Simulation summary

Q: What does r2SCAN give for KNbSe$_3$ (Cmc2$_1$)?
A: The crystal density is 4.32 g cm⁻³, the ΔE vs. competing phases is 21 meV per atom and the atomization energy per atom is 4.07 eV per atom.

Q: What does r²SCAN+U+rVV10 give for MnCl$_2$ (Pn$\bar{3}$m)?
A: The crystal density is 2.61 g cm⁻³ and the ΔE vs. competing phases is 186 meV per atom.
Experimentally, MnCl2 (R-3m) has a density of 2.98 g/cm³ (given as specific gravity).

Q: What does rev-vdW-DF2 give for AgCuCl$_4$ (P2$_1$/c)?
A: The volume per atom is 22 Å3/atom.

Q: What does RPBE give for YWO$_4$Br (P$\bar{1}$) (compare: mixture)?
A: The RPBE equilibrium volume is 19.34 Å3/atom and the E$_{form}$ (GGA-RPBE) is -2.441 eV per atom.

Task: estimate the r2SCAN result for ScMnSi (P$\bar{6}$2m).
Answer: maximum local magnetic moment 3.48 μB and magnitude of the spin polarisation P at the Fermi energy 0.0 %

Q: What does PBE give for HfTi$_2$N$_3$Br$_3$ (Pmmn)?
A: The crystal density is 4.63 g cm⁻³, the ΔE vs. competing phases is 22 meV per atom and the atomization energy per atom is 5.56 eV per atom.

Task: estimate the r²SCAN, on the structure from r²SCAN result for BaBe$_3$O$_4$ (P$\bar{6}$2c).
Answer: ε$_∞$ (r2SCAN) 3.18

Q: What does r2SCAN give for Ba$_2$SrWO$_6$ (R$\bar{3}$)?
A: The volume per atom is 16 Å3/atom.

Q: What does r²SCAN+rVV10 give for BaS$_3$ (P$\bar{4}$2$_1$m)?
A: The net magnetic moment μ is 0.0 μ_B/atom.

Q: What does PBE give for K$_2$NiTe$_2$ (Immm)?
A: The crystal density is 4.05 g cm⁻³, the ΔE vs. competing phases is 34 meV per atom and the atomization energy per atom is 2.93 eV per atom.

Task: estimate the r2SCAN result for Ti$_2$ReIr (Fm$\bar{3}$m).
Answer: crystal density 13.30 g cm⁻³, ΔE vs. competing phases -98 meV per atom, atomization energy per atom 6.85 eV per atom and density of states at the Fermi energy 0.18 per eV per atom

Task: estimate the r²SCAN+rVV10 result for CaMgAsH (P4/nmm).
Answer: E$_f$ -0.9 eV per atom

Q: What does r2SCAN give for Cr$_2$FeCoAs$_2$ (I$\bar{4}$2d)?
A: The volume per atom is 15 Å3/atom.

Task: estimate the r²SCAN+rVV10 result for CuClF (Pmmn).
Answer: volume per atom 17 Å3/atom

Task: estimate the a test of r²SCAN's magnetic order (no splitting calculated) result for CaVOS$_2$ (P$\bar{1}$).
Answer: average altermagnetic spin splitting (HSE06) 0.000 eV

Task: estimate the HSE06 result for Sr2NBr (R-3m).
Answer: theoretical smallest direct gap 2.91 eV

Q: What does HSE06 give for RaPtI$_6$ (R$\bar{3}$)?
A: The theoretical smallest direct gap is 1.76 eV.

Q: What does r2SCAN give for BiCu$_3$Co$_4$O$_{12}$ (Im$\bar{3}$)?
A: The net magnetic moment μ is 0.0 μ_B/atom.

Task: estimate the r2SCAN result for PdZn$_3$ (I4/mmm).
Answer: shear modulus 41 GPa and Young's modulus 111 GPa

Task: estimate the r2SCAN result for TiCoP (P$\bar{6}$2m).
Answer: crystal density 6.30 g cm⁻³, ΔE vs. competing phases 72 meV per atom, atomization energy per atom 5.32 eV per atom and density of states at the Fermi energy 0.40 per eV per atom

Q: What does r2SCAN give for LaMo$_2$Si$_2$C (P4/mmm)?
A: The crystal density is 6.74 g cm⁻³, the ΔE vs. competing phases is -45 meV per atom, the atomization energy per atom is 5.87 eV per atom and the density of states at the Fermi energy is 0.46 per eV per atom.

Task: estimate the HSE06 result for baddeleyite-type TiO$_2$.
Answer: theoretical smallest direct gap 3.93 eV
Experiment gives TiO2 (anatase, I41/amd) a smallest direct gap of 3.98 eV (experiment quoted from earlier work).

Task: estimate the r2SCAN result for K$_3$YIr$_2$O$_9$ (P$\bar{6}$m2).
Answer: net magnetic moment μ 0.0 μ_B/atom

Q: What does HSE06 give for SrMg2Sb2 (P-3m1)?
A: The theoretical band gap E$_g$ is 1.5 eV.